NaLiTe (space group Pnma) | r2SCAN+rVV10 | volume: 24.1 Å³ per atom [measured: volume = 25.07 Å³/atom (diffraction)]
MgBeAlF7 (space group P21/c) | HSE06 | volume: 15.8 Å³ per atom
Th2TiO6 (space group C2/c) | r²SCAN | volume: 14.1 Å³ per atom
LaTmO2Te (space group I4mm) | r²SCAN | volume: 20.3 Å³ per atom
Lu3NbO7 (space group C222_1) | r²SCAN | volume: 12.7 Å³ per atom
TlLuW2O8 (space group C2/c) | r²SCAN | volume: 13.1 Å³ per atom
MoZn4In7Sn4Sb15I (space group P1) | r2SCAN+rVV10 | volume: 32.3 Å³ per atom
ZnMoN2 (space group P63mc) | r2SCANh | volume: 10.4 Å³ per atom
LiMgMnIn14As16 (space group C2) | r²SCAN | volume: 27.4 Å³ per atom
Ti5N6 (space group Cmmm) | r²SCAN | volume: 10.0 Å³ per atom
rocksalt lead monoselenide (space group Fm-3m) | HSE06 | volume: 29.4 Å³ per atom [measured: volume = 28.67 Å³/atom (298 K, diffraction)]
Ni5Mo7O26 (space group P2) | r2SCANh | volume: 11.8 Å³ per atom
ScMnCo (space group Cmcm) | r²SCAN | volume: 15.2 Å³ per atom
KSr2Nb3Ru8Sn5 (space group P4/mmm) | r²SCAN | volume: 22.1 Å³ per atom
Ba13CaAcBi7In6O42 (space group R3) | r2SCANh | volume: 15.3 Å³ per atom
Hf4AsN4Te (space group P-3m1) | r²SCAN | volume: 15.7 Å³ per atom
BaAuC6 (space group R3m) | r2SCAN+rVV10 | volume: 14.4 Å³ per atom
Ag3Nb4O12 (space group R3) | r²SCAN | volume: 12.5 Å³ per atom
Ta2Pt2C (space group P-3m1) | r²SCAN | volume: 14.6 Å³ per atom
molybdenum boron carbide (Mo2BC) (space group Cmcm) | r²SCAN | volume: 10.3 Å³ per atom
TlAlTiGeO6 (space group C2) | r²SCAN | volume: 20.7 Å³ per atom
SrCa3Lu8O16 (space group Pm) | r²SCAN | volume: 13.3 Å³ per atom
Sc4Cr5WO24 (space group Cmm2) | r²SCAN | volume: 14.3 Å³ per atom
Ni9O14 (space group P-1) | r2SCAN+U | volume: 9.2 Å³ per atom
Ca7Y5Os4O24 (space group P1) | r²SCAN | volume: 12.8 Å³ per atom
TlAuS2 (space group C2/m) | HSE06 | volume: 28.6 Å³ per atom
corundum diiridium trioxide | r²SCAN | volume: 11.0 Å³ per atom
Hf3AlC2 (space group P-3m1) | r²SCAN | volume: 14.8 Å³ per atom
BiO(NO3) (space group Ibca) | optB86b-vdW | volume: 12.6 Å³ per atom
LiBiO3 (space group Pccn) | HSE06 | volume: 11.6 Å³ per atom
CuTi35N36 (space group P4/mmm) | r²SCAN | volume: 9.5 Å³ per atom
Ti13Mo6N21 (space group P-31m) | r²SCAN | volume: 9.9 Å³ per atom